Calculated properties

## InSc<sub>2</sub>YN<sub>4</sub> (I-4m2), under biaxial strain of +0.75% in the (001) plane
DFT (PBEsol) results
atomic volume: 12.5 Å^3/atom

## Mg<sub>4</sub>STe<sub>3</sub> (P-4m2), under biaxial strain of -0.75% in the (001) plane
DFT (PBE) results
atomic volume: 31.0 Å^3/atom

## GaZnAg<sub>2</sub>Li<sub>4</sub> (R3m)
MACE-MPA-0 (machine-learned potential) results
atomic volume: 15.7 Å^3/atom

## Pb<sub>3</sub>Ge<sub>5</sub> (P3m1)
DFT (PBE) results
atomic volume: 29.5 Å^3/atom

## Al<sub>4</sub>As<sub>3</sub>Sb (Cm), under biaxial strain of +3% in the (010) plane
DFT (PBEsol) results
atomic volume: 25.5 Å^3/atom

## MnCdO<sub>3</sub> (I4/mcm)
PET-OMat-S (machine-learned potential) results
atomic volume: 10.9 Å^3/atom

## TiTa (Cmmm), -0.5% biaxial strain in the (010) plane
PET-OMAD-S (machine-learned potential) results
atomic volume: 16.9 Å^3/atom

## BiSi<sub>3</sub> (Im-3m), under biaxial strain of +1% in the (001) plane
WC results
atomic volume: 21.0 Å^3/atom

## Al<sub>3</sub>Mn<sub>4</sub>Nd<sub>2</sub> (Cmce)
DFT (PBE) results
atomic volume: 18.5 Å^3/atom

## SnSi<sub>2</sub>Ge<sub>3</sub> (Imm2), under biaxial strain of -2.4% in the (001) plane
DFT (PBE) results
atomic volume: 23.6 Å^3/atom

## Fe<sub>2</sub>PrTmSi<sub>4</sub> (Immm)
DFT (PBE) results
atomic volume: 16.9 Å^3/atom

## marcasite-type OsP2 (Pnnm), -1% uniaxial strain along [100]
r2SCAN meta-GGA results
atomic volume: 14.7 Å^3/atom
measured: unstrained OsP2 (Pnnm): volume 14.64 Å³/atom (diffraction)

## ZrHfO4 (P-4m2), +2% biaxial strain in the (001) plane
PET-OMat-S (machine-learned potential) results
atomic volume: 11.8 Å^3/atom

## Al<sub>2</sub>CuRu (P4/mmm)
DFT (PBE) results
atomic volume: 13.5 Å^3/atom

## Na2H2AsI (Pm)
DFT (PBE) results
atomic volume: 21.5 Å^3/atom

## Ag3In3Sn2 (Pmm2)
PET-OMAD-S (machine-learned potential) results
atomic volume: 22.3 Å^3/atom